First-principles data

1. W$_2$MoS$_4$Se$_2$, free-standing 2D crystal: HSE06 (remark: doubtful) electron affinity 3.91 eV
2. Pt-Zn-Sn compound Pt$_6$ZnSn in P4/mmm, tetragonal: GGA-PBEsol volume 15.4 Å³ per atom
3. lithium tantalum niobium oxide Li$_2$TaNbO$_6$ in R3, rhombohedral, under 3 GPa: GGA-PBEsol change in volume -3.302 %
4. strontium lead titanium oxide Sr$_2$PbTiO$_6$ in I4/m, tetragonal: GGA-PBEsol formation energy -2.49 eV per atom
5. wurtzite ZnSe in P63mc, -1% biaxial strain in the (0001) plane: PET-MAD-S 1.6 (machine-learned potential) volume 22.5 Å³ per atom [experimental value: unstrained ZnSe (P63mc): volume 22.39 Å³/atom (diffraction)]
6. PbSn in I-4m2: GGA-PBE formation energy 0.11 eV per atom
7. sulvanite-type copper tantalum sulfide: PET-OMat-S (machine-learned potential) volume 21.1 Å³ per atom
8. gallium arsenide, constrained to the GaP lattice: GGA-PBEsol mean electronic relative permittivity 11.90, long-wavelength refractive index (mean over directions) 3.450, birefringence (extraordinary less ordinary index) 0.000 [experimental value: unstrained GaAs (F-43m): electronic permittivity 11.1 (square of high-frequency refractive index); unstrained GaAs (zincblende, F-43m): refractive index 3.65 (298 K)]
9. ScNbO4 in P-4m2: GGA-PBE hole mass (harmonic mean over directions) 1.429 m_e
10. Th2S3-type titanium(III) oxide: GFN1-xTB (tight binding) (remark: doubtful: the gap is so narrow that the bands may be crossed or inverted) calculated smallest direct gap 0.110 eV
11. Ru-Pt-Ni-Al compound Ru$_4$Pt$_2$NiAl$_7$ in P4mm, tetragonal, under 8 GPa: r²SCAN volume 12.9 Å³ per atom
12. Ta-Al compound TaAl in C2/m, monoclinic: GGA-PBEsol volume 16.6 Å³ per atom
13. Li-Ca-Sn compound LiCaSn$_2$ in F$\bar{4}$3m, cubic: GGA-PBEsol formation energy -0.33 eV per atom
14. strontium iron hafnium oxide SrFe$_2$HfO$_6$ in R32, rhombohedral: MACE-MPA-0 (machine-learned potential) volume 11.8 Å³ per atom
15. zirconium titanate in P$\bar{4}$m2, tetragonal: GW (G0W0@PBEsol) calculated band gap 3.97 eV [experimental value: ZrTiO4 (alloy, Pbcn): band gap 3.65 eV (diffuse reflectance at room temperature)]
16. InGa$_5$Se$_4$S$_2$ in Cm, monoclinic, (100)-plane biaxial strain: +1.2%: MACE-MPA-0+D3(BJ) (machine-learned potential) energy relative to the unstrained cell 1.219 meV/atom, mean in-plane stress, positive in tension 0.632 GPa
17. B1 lead selenide: LDA longitudinal speed of sound in a polycrystal 3.430 km/s, transverse speed of sound in a polycrystal 1.932 km/s, elastic Debye temperature 212.2 K [experimental value: longitudinal speed of sound 3220 m/s, or 3.22 km/s (NaCl type), transverse speed of sound 1750 m/s (300 K, ultrasonic pulse-echo), Debye temperature 138 K (cubic, single crystal)]
18. hafnium cobalt iridium antimonide Hf$_4$CoIr$_3$Sb$_4$ in P$\bar{4}$3m, cubic: MACE-MPA-0 (machine-learned potential) formation energy -0.83 eV per atom
19. Sn$_3$CGe$_2$ in I$\bar{4}$m2, tetragonal: PET-OMAD-S (machine-learned potential) volume 23.8 Å³ per atom
20. vanadium niobium oxide VNbO$_4$ in I$\bar{4}$m2, tetragonal, (001)-plane biaxial strain: -0.5%: GGA-PBEsol net magnetic moment 0.30 μB per atom
21. HfNbO4 in R-3m: SevenNet-l3i5 (machine-learned potential) volume 10.8 Å³ per atom
22. Zr2TiSiO8 in I-4m2: r²SCAN (remark: doubtful: it includes the strain energy of another functional's geometry) formation energy -3.46 eV per atom
23. tetragonal strontium titanium molybdenum oxide Sr₃TiMoO₇ in I4mm, #107: r²SCAN density of states within about 0.4 eV of the Fermi level 0.224 states/eV per atom
24. Al$_4$P$_3$As in Amm2, orthorhombic, +2% biaxial strain in (001), no Poisson relaxation: LDA hole mass (harmonic mean over directions) 0.277 m_e